Task: estimate the r2SCAN result for AsLa5Pb3 in P63/mcm, hexagonal.
Answer: volume per atom 33.4 Å³ per atom

Task: estimate the r²SCAN+U result for MnO4Rh in Cmmm, orthorhombic.
Answer: volume per atom 9.9 Å³ per atom

Q: What does r2SCAN give for Mg3Rh2Sr in P6/mmm, hexagonal?
A: The volume per atom is 20.8 Å³ per atom.

Task: estimate the r2SCAN result for PdSe8V4 in F-43m, cubic.
Answer: volume per atom 20.8 Å³ per atom

Task: estimate the r2SCAN result for CLiO7PSn in P21/m, monoclinic.
Answer: volume per atom 12.6 Å³ per atom

Q: What does r²SCAN+rVV10 give for HfSnSe3 in Pnma?
A: The volume per atom is 26.8 Å³ per atom.

Task: estimate the r2SCAN result for MoNiP2 in Pnma.
Answer: volume per atom 13.0 Å³ per atom

Task: estimate the r²SCAN+rVV10 result for C14H17N3O4S in P-1, triclinic.
Answer: volume per atom 9.2 Å³ per atom

Q: What does r2SCAN give for Ag5Al2Ca in Immm, orthorhombic?
A: The volume per atom is 19.6 Å³ per atom.

Task: estimate the r2SCAN result for CaLaCu2 in P63/mmc.
Answer: volume per atom 23.5 Å³ per atom

Task: estimate the r2SCAN result for CuNbO8P2 in P21/m, monoclinic.
Answer: volume per atom 12.5 Å³ per atom

Q: What does r2SCAN give for KO8P2Te in P-3, trigonal?
A: The volume per atom is 14.5 Å³ per atom.

Q: What does r2SCAN give for BrF6LiRb2 in Pmmn, orthorhombic?
A: The volume per atom is 16.5 Å³ per atom.

Q: What does r2SCAN give for Ir3Nb12Ta in Pmmm, orthorhombic?
A: The volume per atom is 17.4 Å³ per atom.

Q: What does r2SCAN give for MoW in C2/m, monoclinic?
A: The volume per atom is 15.8 Å³ per atom.

Task: estimate the r²SCAN+U result for orthorhombic CoErO3.
Answer: volume per atom 10.0 Å³ per atom
In experiments on CoErO3 (Pnma), the volume is 10.20 Å³/atom (diffraction).

Task: estimate the r²SCAN+rVV10 result for C8H6Br2HgN4 in P21/c, monoclinic.
Answer: volume per atom 12.8 Å³ per atom
Measurements on it find a volume of 13.53 Å³/atom (296 K, diffraction).

Task: estimate the r2SCAN result for CrGa2Rh3 in Cmmm, orthorhombic.
Answer: volume per atom 13.6 Å³ per atom

Q: What does r²SCAN+rVV10 give for Rb2BeI4 in P21/m?
A: The volume per atom is 39.9 Å³ per atom.

Q: What does r2SCAN give for Ag12GaMg7 in R3m, rhombohedral?
A: The volume per atom is 17.6 Å³ per atom.

Task: estimate the r²SCAN+U result for Cr3MnO24P6 in P1, triclinic.
Answer: volume per atom 12.1 Å³ per atom

Task: estimate the r²SCAN+rVV10 result for C14H13N3O7Zn in P-1.
Answer: volume per atom 9.6 Å³ per atom

Q: What does r²SCAN+U give for CsVHP3O10 in C2/c?
A: The volume per atom is 14.1 Å³ per atom.

Q: What does r2SCAN give for Mn2Pt6Zn in P42/mnm, tetragonal?
A: The volume per atom is 14.8 Å³ per atom.